Computed values

Compound	Space group	System	Theory	Result	measured
ZnSiN2	R3m	under -1.2% of biaxial strain in the (0001) plane (on the ordered crystal's own axes)	DFT-PBEsol	lattice constant a 3.022 Å; lattice constant c 15.57 Å	-
Ga3Co	P42/mnm	-	DFT-PBE	lattice constant a 6.274 Å; lattice constant c 6.486 Å; density 6.975 g/cm³; mean distance to the nearest neighbour 2.379 Å; shortest distance between two atoms 2.373 Å	a = 6.237, c = 6.435 Å (diffraction)
InAgSe2	P4/nmm	-	DFT-PBEsol	lattice constant a 3.914 Å; lattice constant c 11.44 Å	-
Ge6Si	P1	Al substituting for Ge (site 1 of 12), 1 in 24	DFT-PBEsol	lattice constant a 3.977 Å; lattice constant b 6.923 Å; lattice constant c 12.04 Å; mean distance from the doped site to its 4 nearest neighbours 2.462 Å; change in volume per atom 0.388 %	-
WMoSTe3	P3m1	-	rVV10	lattice constant a 3.499 Å; lattice constant c 13.76 Å	-
In3GaBr3	Pm-3m	Sn substituting for Ga, 1 in 4	DFT-r2SCAN	lattice constant a 5.938 Å; mean distance from the doped site to its 6 nearest neighbours 3.066 Å; change in volume per atom 0.759 %	-
wurtzite Si0.5Ge0.5	P63mc	S dopant on a Ge site (S_Ge), on 1 of 18 sublattice sites	DFT-PBE	lattice constant a 3.966 Å; lattice constant c 6.475 Å; mean distance from the doped site to its 4 nearest neighbours 2.458 Å; change in volume per atom -0.069 %	-
ordered SrHf0.5Zr0.5O3	I4/m	K dopant on a Sr site (K_Sr), on 1 of 8 sublattice sites	DFT-PBE	lattice constant a 5.820 Å; lattice constant c 8.353 Å; mean distance from the doped site to its 8 nearest neighbours 2.916 Å; change in volume per atom 0.667 %	-
LiAsSe2	C2/m	P dopant on an As site (P_As), on 1 of 8 sublattice sites	DFT-PBEsol	lattice constant a 7.620 Å; lattice constant b 7.668 Å; lattice constant c 5.580 Å; mean distance from the doped site to its 3 nearest neighbours 2.351 Å; change in volume per atom -0.531 %	-
rutile-type RuO2	-	Sb dopant on a Ru site (Sb_Ru), on 1 of 8 sublattice sites	DFT-PBEsol	lattice constant a 4.497 Å; lattice constant c 3.119 Å; mean distance from the doped site to its 6 nearest neighbours 2.018 Å; change in volume per atom 2.210 %	-
Pb2SO5	C2/m	In dopant on a Pb site (In_Pb) (5-fold site), dopant: In, 25%	DFT-r2SCAN	lattice constant a 13.69 Å; lattice constant b 5.684 Å; lattice constant c 7.001 Å; mean distance from the doped site to its 5 nearest neighbours 2.452 Å; change in volume per atom -1.742 %	-
WMo2S2Se4	-	sheet	DFT-PBE	lattice constant a 3.278 Å; lattice constant b 17.00 Å; height between the outermost atoms 3.370 Å	-